{"compound": "(010)-oriented TiNbO4 surface", "space_group": "Cmmm", "system": "10.2 Å slab", "method": "GGA-PBE", "E_surf [J/m²]": 0.46}
{"compound": "1T-tin disulfide", "system": "2D form, 3-layer stack", "method": "HSE03", "IP [eV]": 7.14, "experiment": "SnS2 (P-3m1): ionisation energy = 6.44 eV (single crystal, 300 K, slight surface contamination, possible band bending, XPS)"}
{"compound": "In3Ga2As5", "space_group": "I-4m2", "system": "(100) surface, 6.4 Å film", "method": "CHGNet 0.3.0 (machine-learned potential)", "E_surf [J/m²]": 0.20}
{"compound": "face-centered cubic platinum", "method": "GGA-PBE", "B_0 [GPa]": 249, "experiment": "bulk modulus = 274.1 GPa (single crystal, 300 K, inelastic X-ray scattering)"}
{"compound": "TaMoSe4", "system": "substitutional arsenic impurity at the selenium site (AsSe) (next to 1 Mo and 2 Ta) in a sheet, 1 of 24 replaced", "method": "GGA-PBE", "average DOS within approximately ±0.4 eV of the Fermi level [states/eV per atom]": 0.516}
{"compound": "ordered WGe0.4Si1.6", "space_group": "I4mm", "method": "GGA-PBEsol", "average DOS within approximately ±0.4 eV of the Fermi level [states/eV per atom]": 0.158}
{"compound": "ScVTe10", "space_group": "Amm2", "system": "2D form, 2-layer stack", "method": "PBE+D3(BJ)", "remark": "doubtful", "cleavage energy E_cl [J/m²]": 0.42}
{"compound": "Ru2RhCoAl4", "space_group": "Cmmm", "method": "GGA-PBE", "average DOS within approximately ±0.4 eV of the Fermi level [states/eV per atom]": 0.482}
{"compound": "Cu3Au-type NiPt3", "method": "GGA-PBE", "remark": "not the ground state", "atomic volume [Å^3/atom]": 14.5}
{"compound": "(11-20)-oriented B2CS surface", "space_group": "R3m", "system": "5.8 Å slab", "method": "GGA-PBEsol", "average nearest-neighbor distance [angstrom]": 1.616, "slab thickness between the outermost nuclei [angstrom]": 4.792, "shortest interatomic distance [angstrom]": 1.466}
{"compound": "CoWP", "space_group": "Pnma", "system": "(010) surface, 5.6 Å film", "method": "LDA", "remark": "doubtful: it includes the strain energy of another functional's geometry", "E_surf [J/m²]": 3.06}
{"compound": "ordered BiSbSe1.5Te1.5", "space_group": "C2/m", "method": "PET-MAD-S 1.6+D3(BJ) (machine-learned potential)", "B_0 [GPa]": 33}
{"compound": "GeBi2Te4", "space_group": "R3m", "method": "LDA", "arithmetic mean of the Voigt and Reuss shear moduli [GPa]": 26.83, "Young's modulus E in the Hill approximation [GPa]": 66.30, "stiffness matrix element C11 [GPa]": 84.65, "stiffness matrix element C12 [GPa]": 21.71, "stiffness matrix element C13 [GPa]": 28.50, "stiffness matrix element C33 [GPa]": 54.75}
{"compound": "Ti3NbN4", "space_group": "P4/mmm", "system": "neutral N vacancy (next to 4 Nb and 2 Ti), 32-atom cell", "method": "r²SCAN", "average DOS within approximately ±0.4 eV of the Fermi level [states/eV per atom]": 0.428}
{"compound": "ordered Sn0.5Ge0.5Se", "space_group": "Pmc2_1", "method": "rev-vdW-DF2", "atomic volume [Å^3/atom]": 25.3}
{"compound": "Y2Sc2In2GaN7", "space_group": "Imm2", "method": "HSEsol", "calculated bandgap energy [eV]": 2.25}
{"compound": "(010)-oriented NbMn surface", "space_group": "Cmmm", "system": "11.1 Å slab", "method": "GGA-PBEsol", "total magnetic moment per atom [μB/atom]": 0.36}
{"compound": "hexagonal FeGe", "space_group": "P6/mmm", "system": "(10-10) surface, 5.7 Å film", "method": "LDA", "total magnetic moment per atom [μB/atom]": 0.95}
{"compound": "(110)-oriented rock salt titanium nitride surface", "system": "9.0 Å slab", "method": "GGA-PBE", "average nearest-neighbor distance [angstrom]": 2.048, "slab thickness between the outermost nuclei [angstrom]": 7.438, "shortest interatomic distance [angstrom]": 1.991}
{"compound": "ordered AlAs0.875Sb0.125", "space_group": "Pm", "system": "neutral interstitial hydrogen (H_i), 32-site supercell", "method": "HSE06+D3(BJ)", "remark": "doubtful", "net magnetic moment of the simulation cell (spin only) [Bohr magnetons]": 0.000, "largest atomic spin magnetic moment [Bohr magnetons]": 0.000}
{"compound": "ordered TiSi0.5Ge0.5", "space_group": "Cmmm", "method": "GGA-PBEsol", "average DOS within approximately ±0.2 eV of the Fermi level [states/eV per atom]": 0.589}
{"compound": "NbSnS2", "space_group": "P6_3/mmc", "system": "substitutional manganese impurity at the tin site (MnSn), 1 of 8 replaced", "method": "GGA-PBEsol", "average DOS within approximately ±0.4 eV of the Fermi level [states/eV per atom]": 0.334, "spin polarization P close to the Fermi level [%]": 1.48, "net magnetic moment of the simulation cell (spin only) [Bohr magnetons]": 4.122, "largest atomic spin magnetic moment [Bohr magnetons]": 4.022}
{"compound": "(001)-oriented B31 nickel monosilicide surface", "system": "11.0 Å slab", "method": "GGA-PBEsol", "average DOS within approximately ±0.2 eV of the Fermi level [states/eV per atom]": 0.376}
{"compound": "(111)-oriented cubic strontium fluoride surface", "system": "16.6 Å slab", "method": "GGA-PBEsol", "E_surf [J/m²]": 0.38, "experiment": "surface energy = 0.43 J/m² (single crystal, (111) face, cleavage)"}